ordered LiIn0.5Ga0.5Se2 (#82) by DFT-PBEsol -> B0 36 GPa
VRu2Si (#123) by DFT-PBEsol -> formation energy -0.54 eV/atom
ordered Zn0.75Cd0.25At2 (#164) by rVV10 -> formation energy -0.51 eV/atom
AuAsSe (#8) by TM -> calculated electronic band gap 0.00 eV
ordered Ta0.5Nb0.5Bi (#25), +2% biaxial strain parallel to (010) by DFT-HSE06 -> V/N 22.8 Å³ per atom
Ta3W6NbMo2 (Immm) by rVV10 -> mean density of states in a window of roughly ±0.4 eV centred on EF 0.492 states/eV per atom
RbZn2AlS4 (I-42m) by DFT-PBEsol -> C33 40.66 GPa, C44 17.44 GPa, Poisson's ratio (Voigt–Reuss–Hill average) 0.369, vL (polycrystal) 4.429 km s⁻¹, transverse sound velocity vt of the polycrystalline aggregate 2.017 km s⁻¹, θD from the mean sound velocity 241.0 K
ordered Ga0.2In0.8N (#119), at the lattice parameters of ScIn4N5 by PET-MAD-S 1.6 (machine-learned potential) (remark: without LO-TO splitting) -> highest-frequency Γ mode without LO–TO splitting 582 cm-1
ordered W0.75Mo0.25S0.75Se1.25 (#156), at p = 4.5 GPa by r2SCAN+D3(BJ) -> dilatation ΔV/V -6.937 %
nickel carbodiimide (#166), -1.5% biaxial strain parallel to (0001) by DFT-HSE06 -> a-axis length 3.125 Å, lattice constant c 13.93 Å, ρ 4.175 g cm⁻³, average nearest-neighbor distance ⟨dNN⟩ 1.443 Å, shortest Ni–neighbor distance in the first coordination shell 2.114 Å, distance from Ni to its farthest first-shell neighbor 2.114 Å
SiO2 (Pna21) by PBEsol+D3 -> calculated electronic band gap 5.99 eV; vs measured: SiO2 (phase not stated): band gap = 9.0 eV (300 K)
TaNbCu3Ru3 (#99) by DFT-r2SCAN -> min. optical phonon freq. at Γ (imag. as negative) 98.29 cm-1
Hf2Nb2CN3 (#25) by DFT-r2SCAN -> formation energy -1.38 eV/atom
Ag2SnSb (R3m) by MACE-MPA-0 (machine-learned potential) -> V/N 25.2 Å³ per atom
CuAu5As2 (#139) by DFT-r2SCAN -> V/N 28.2 Å³ per atom
TiNbWCu (#47) by DFT-PBEsol -> min. optical phonon freq. at Γ (imag. as negative) 122.7 cm-1, EPC constant λ 0.499, electronic MFP λe (T = 300 K) 4.647 nm
mohite (dicopper tin trisulfide) by DFT-r2SCAN -> V/N 20.0 Å³ per atom; vs measured: volume = 20.11 Å³/atom (diffraction)
PdNiSn4 (P4/mmm), on the lattice of PdAuSn4 by WC -> mean density of states in a window of roughly ±0.2 eV centred on EF 0.514 states/eV per atom
BeHgMgSe3 (#44) by DFT-PBEsol -> V/N 23.5 Å³ per atom
As3P (#164) by RPA@r2SCAN -> formation energy 0.03 eV/atom
GaBNP (#156), at p = 6 GPa by vdW-DF-cx -> V/N 11.4 Å³ per atom
Al5NAs4 (#44) by DFT-PBEsol -> min. optical phonon freq. at Γ (imag. as negative) 74.03 cm-1
MnFe2Al3 (P4/mmm) by DFT-PBEsol -> formation energy -0.31 eV/atom
Al4SeS3H4 (#1) by HSE06+D3(BJ) -> B0 19 GPa